At the r2SCAN+D4 level, a neutral B vacancy in LaBC in I4mm (24-atom cell, from the pure elements) shows a formation energy E_f of 0.9 eV. According to r2SCAN meta-GGA, HfZrNbN3 in C2 has a N(E) within ~0.4 eV of EF of 0.325 states/eV per atom. According to r2SCAN meta-GGA, Ge replacing Sb in AuSb2 in Pa-3 (substitution level 1/16) has a N(E) within ~0.4 eV of EF of 0.403 states/eV per atom. According to GGA-PBEsol, the (110) surface of Ti2ZrCN2 in I4mm (8.7 Å film) has a N(E) within ~0.2 eV of EF of 0.268 states/eV per atom. According to GGA-PBEsol, the (001) facet of Al2Cu in Immm (thickness t = 12.4 Å) has a work function φ of 4.0 eV. In the lab, GeS (Pnma) shows a band gap of 1.77 eV (B16). According to LDA+SOC, orthorhombic GeS in Pnma has a calculated VBM–CBM gap of 1.1 eV. According to r2SCAN+rVV10, the (100) surface of Ga2Al3Sb5 in C2 (9.7 Å film) has an E_vac − E_CBM of 4.2 eV. At the DFT-LDA level, a neutral Si antisite on the Sn site in SnSi3CGe3 in Pmm2 (32-atom cell, μi = μi(pure element)) (remark: doubtful: it includes the strain energy of another functional's geometry) shows a formation energy E_f of -0.3 eV. At the GGA-PBE level, the (11-20) facet of InAlPSb in P3m1 (thickness t = 4.3 Å) shows an E_vac − E_CBM of 3.7 eV. When bulk Zr3Al (Pm-3m) is measured, the band gap is 0 eV (a metal, no gap). At the BLYP level, the (111) facet of L12 Zr3Al (thickness t = 5.1 Å) shows a calculated VBM–CBM gap of 0.0 eV. According to PBE+D3, a 2D sheet of TlGaSeTe in P-3m1 (N = 3 layers) has a N(E) within ~0.2 eV of EF of 0.124 states/eV per atom. Experimentally, Zr (Im-3m) has a volume of 23.72 Å³/atom (diffraction). At the EAM (force field) level, Zr in Fm-3m shows an atomic volume of 23 Å3/atom. According to GGA-PBE, a neutral vacancy on the Cs sublattice (4-fold site) in Cs2Se in Pnma (24-atom supercell) (remark: doubtful: the moment doesn't fit the electron count, so bands are partly filled on this k-mesh) has a total magnetic moment per cell of 0.578 μB and a maximum site-projected spin moment of 0.060 μB. According to GGA-PBEsol, ordered CdS0.5Se0.5 in R3m has an atomic volume of 26 Å3/atom. According to HSE06 hybrid DFT, the (110) facet of Na2Mg2SbAs in Pmma (thickness t = 6.7 Å) has an E_vac − E_CBM of 3.4 eV. At the GGA-PBEsol level, a neutral Si antisite on the Sn site (next to 2 Si and 2 Sn) in ordered Sn0.375Si0.625 in P1 (32-atom supercell) shows a N(E) within ~0.4 eV of EF of 0.148 states/eV per atom.